First-principles data

[rev-vdW-DF2] GeMnO₃ in No. 148, on the lattice of GeTiO3: mean nearest-neighbour distance = 1.934 Å, ⟨dNN⟩ (Mn site, 6-fold coordination) = 1.920 Å
[PBE] molybdenum: near-Fermi-level density of states (DOS, window half-width ≈ 0.2 eV) = 0.615 states/eV per atom, ⟨vF⟩ = 8.055 10⁵ m/s, directionally averaged bare plasma frequency = 8.820 eV, directionally averaged resistivity–mean free path product = 5.872 10⁻¹⁶ Ω m²; vs expt.: plasma energy 7.2 eV (295 K, Drude fit); Mo (Im-3m): product of resistivity and mean free path 7.7 10⁻¹⁶ Ω m² (film, 295 K, by Fuchs' model, Fuchs-Sondheimer fit of resistivity against thickness)